WMoN2 in Pmm2, (100) surface, 10.0 Å film
functional: DFT-PBEsol
surface energy: 2.15 J/m²

AlB₂ in P6/mmm, no. 191, Fe_Al defect, 1/8 substitution
functional: DFT-PBEsol
density of states within about 0.4 eV of the Fermi level: 0.182 states/eV per atom

Sn2SSe3 in P21/m, sheet, 2 layers
functional: rev-vdW-DF2
calculated smallest direct gap: 0.729 eV

Mg₂AgLa in Fm3̄m, no. 225
functional: PET-OMAD-S (machine-learned potential)
shear modulus (Hill average): 6.98 GPa
Young's modulus (Hill average): 19.85 GPa
elastic constant C11: 50.23 GPa
elastic constant C12: 39.21 GPa
elastic constant C44: 8.17 GPa
highest zone-centre vibration of the computed cell: 215.4 cm⁻¹

YSc5In2N8 in R3m, neutral In vacancy (site 2 of 2), 48-atom cell
functional: DFT-r2SCAN
mean outward shift of the defect site's first shell of neighbours: 0.120 Å
largest shift of a host atom: 0.128 Å

ZB InAs
functional: PET-OMat-S (machine-learned potential)
shear modulus (Hill average): 25.97 GPa
Young's modulus (Hill average): 66.21 GPa
elastic constant C11: 72.06 GPa
elastic constant C12: 37.46 GPa
elastic constant C44: 34.10 GPa
Poisson's ratio (Hill average): 0.275
expt.: shear modulus 28 GPa, Young's modulus 76 GPa (polycrystal), C11 83.29 GPa, C12 45.26 GPa, C44 39.59 GPa (zincblende, 298 K, n-type, ultrasound), Poisson's ratio 0.28 (polycrystal)

KLaRu₂O₆ in Amm2, no. 38, Sb_Ru defect, 1/6 substitution
functional: SevenNet-0 (machine-learned potential)
substitution energy: -1.38 eV

Sc₃InAlN₅ in Imm2, no. 44
functional: PET-OMat-S (machine-learned potential)
lowest optical phonon at the zone centre (negative if imaginary): -119.4 cm⁻¹

TiMoSi₂(100) slab in Imm2, no. 44, t_film = 4.6 Å
functional: DFT-PBEsol
mean distance to the nearest neighbour: 2.505 Å
distance between the film's outermost nuclei: 3.045 Å
shortest distance between two atoms: 2.468 Å

GeSSe in P3m1, no. 156, Ta_Ge defect, 1/9 substitution
functional: r2SCAN+D3(BJ)
lattice constant a: 3.526 Å
lattice constant c: 6.054 Å
mean distance from the doped site to its 6 nearest neighbours: 2.520 Å
change in volume per atom: 2.635 %

Sn₂S₃Te in P3m1, no. 156, Sb_Te defect, 1/4 substitution
functional: PBE+D3(BJ)
lattice constant a: 3.716 Å
lattice constant c: 12.10 Å
mean distance from the doped site to its 3 nearest neighbours: 2.984 Å
change in volume per atom: -0.556 %

B20 CoSi, Ni_Co defect, 1/16 substitution
functional: MACE-MPA-0 (machine-learned potential)
substitution energy: 0.23 eV

Ir2RhCo9 in P-62m
functional: RPBE
remark: doubtful: it includes the strain energy of another functional's geometry
energy of mixing from IrCo3 and RhCo3 in the P-6m2 structure: -0.319 meV/atom

RbBa₂PCl₂ in P6̄m2, no. 187
functional: PBE0@PBE
calculated band gap: 2.79 eV

Bi₄P₂Te₅Se in P3m1, no. 156, neutral V_Te defect (site 2 of 5), 36-atom host supercell
functional: DFT-PBEsol
mean outward shift of the defect site's first shell of neighbours: -0.211 Å
largest shift of a host atom: 0.239 Å

In₄Se₃S in P3m1, no. 156, neutral Se_S defect, vs. pure elements, 32 atoms/cell
functional: PBE+D3(BJ)
defect formation energy: 0.19 eV